DFT results

Ca2Si3O8 (C2/m), +0.5% equibiaxial strain in (001); r2SCAN; onset energy of strong light absorption (abs. coeff. 10/μm) 6.778 eV; reflectivity R(λ = 589 nm) 7.700 %; n at 589 nm 1.768; k (589 nm) 0.000; n at 193 nm 2.053; k (193 nm) 0.099
α-PbO2-type germanium dioxide, -1% equibiaxial strain in (010); MS-B86bl; calculated VBM–CBM gap 2.23 eV [measured: unstrained GeO2 (rutile, P42/mnm): band gap 4.68 eV (10 K, optical absorption)]
AlMg3NiCe (Cmcm); MS1; density of states within about 0.4 eV of the Fermi energy 0.994 states/eV per atom; spin polarisation of the electronic states near the Fermi level 33.02 %; maximum spin magnetic moment on a single atom 0.890 Bohr magnetons
Zn7Se6Te (R3m); MACE-MPA-0 (machine-learned potential); volume per atom 24.6 Å3/atom
CuRb5O2Te (P4/mmm); DD-r2SCANH; calculated VBM–CBM gap 3.30 eV
HfNbTi2Si4 (Pmmm); SCAN; density of states within about 0.2 eV of the Fermi energy 0.507 states/eV per atom
C4H10F4GeS2 (P2_1/c), under 6 GPa pressure; rVV10; volume per atom 8.5 Å3/atom [measured: C4H10F4GeS2 (P21/c) at ambient pressure: volume 10.28 Å³/atom (120 K, diffraction)]
Hf2TaVS8 (P3m1), on the lattice of Hf2TaZrS8; r2SCAN; calculated VBM–CBM gap 0.00 eV
Y3Ba7C2 (Cmmm); PBEsol; formation enthalpy 0.56 eV atom⁻¹
CrTa11 (Cmmm), +1.6% equibiaxial strain in (001); r2SCAN; cell parameter a 4.708 angstrom; lattice parameter b 14.10 angstrom; c-axis lattice parameter 6.436 angstrom; ρ_calc 15.88 g/cc; average nearest-neighbor distance 2.799 angstrom; shortest Cr–neighbor distance in the first coordination shell 2.751 angstrom
NaCu2AsSe4 (P-42m); r2SCAN; formation enthalpy -0.23 eV atom⁻¹
HfSiO4 (Cmmm); r2SCAN; B_0 272 GPa
HgFe4Ta (F-43m), lattice parameters set to TaFe4Zn values; SOGGA11; net magnetization 0.98 Bohr magnetons per atom
Mg5Hg3S7Se (P3m1), -2% equibiaxial strain in (0001); SevenNet-l3i5 (machine-learned potential); elastic strain energy 5.626 meV atom⁻¹; average in-plane stress (tensile positive) -1.825 GPa
Fe5Cr3 (Cmmm), -1% equibiaxial strain in (001); r2SCAN (remark: doubtful); net magnetization 0.75 Bohr magnetons per atom
GaAlNa4F10 (C2/m); r2SCAN; onset energy of strong light absorption (abs. coeff. 10/μm) 7.975 eV; reflectivity R(λ = 589 nm) 2.087 %; n at 589 nm 1.338; k (589 nm) 0.000; n at 193 nm 1.427; k (193 nm) 0.000